ZnLuNO [Pmma] by rev-vdW-DF2 -> volume 14 Å³ per atom
Ge, P = 3 GPa by r2SCAN -> volume 22 Å³ per atom [experiment: Ge (Fd-3m) at ambient pressure: volume 22.63 Å³/atom (298 K, diffraction)]
Ge3Pb3C2 [R3m] by PBEsol -> volume 21 Å³ per atom
SnIn2Rh2 [P-3m1], (0001) plane strained biaxially by -3% by HSE06 -> volume 18 Å³ per atom